Computed values

Within r²SCAN, Ba1 La4 O15 Ti4 (P3c1, #158) is found to have an n-type DOS effective mass of 11 mₑ, a Nc at room temperature of 9.2e+20 cm⁻³, an energy offset of the second conduction band from the first of 0.00 eV, an effective mass of a hole (m*h) of 6.4 mₑ, a hole DOS effective mass of 12 mₑ and an effective valence band density of states (300 K) of 1e+21 cm⁻³.

Within r2SCAN+U, Ca1 Mn1 O3 (P6₃22, #182) is found to have a modulus of rigidity (G) of 58.7 GPa, a Young's modulus E of 151 GPa, a Poisson coefficient of 0.28, a ρ_calc of 3.76 g/cm³, a hydrostatic bulk modulus of 113 GPa and an AU of 0.71. Experimentally, Ca1 Mn1 O3 (orthorhombic perovskite, Pnma) has a bulk modulus of 173.4 GPa (powder, synchrotron XRD in diamond anvil cell).

As1 Cd1 I1 Sr1 (R3̄m, #166) was studied in r2SCAN+rVV10, where its absolute value of the nuclear quadrupole coupling constant of iodine equals 51.6 MHz and its highest NQR transition frequency for I equals 15.5 MHz.

Al5 Ni3 (C2/c, #15) was studied in r²SCAN, where its average Bader volume of Ni equals 21.7 Å³ and its average Bader volume of Al equals 7.7 Å³.

Mg2 O8 V3 (C2/m, #12) was studied in r2SCAN+U, where its V/N equals 11 Å3/atom.

C₁₀H₁₂O₄S (P2₁, #4) was studied in r2SCAN+rVV10, where its calculated energy band gap equals 4.5 eV.

Within r²SCAN, Cu1 Rh1 Sr6 (P3̄1c, #163) is found to have a calculated energy band gap of 0.0 eV.

Within r²SCAN, Y2TiPt3Al4 (P-4m2) is found to have a real permittivity ε′ at 633 nm of -5.5 and an imaginary dielectric function ε2(633 nm) of 17.

Cr1 In2 O8 Te1 (Cmmm, #65) was studied in HSE, where its calculated energy band gap equals 2.5 eV.

Within r2SCAN+U+rVV10 shifted to the HSE06 gap, CdFe2I8 (C2/m) is found to have a long-wavelength index of refraction of 2.29, an ε∞ of 5.25, a refractive index at 589 nm of 2.91, a long-wavelength refractive-index anisotropy of 0.171, an optical birefringence at 589 nm of 0.557 and a photon energy hν at the 1 per micron onset of direct absorption of 2.13 eV.

C₁₂H₁₀Cl₂HgN₂ (P1̄, #2) was studied in r2SCAN+rVV10, where its energy separation between the two highest valence bands equals 0.11 eV.

Hf3V8Al (R3m) was studied in r²SCAN, where its resistivity–mean free path product along the worst axis equals 21.0 ×10⁻¹⁶ Ω m² and its spin polarisation of the current equals -6 %.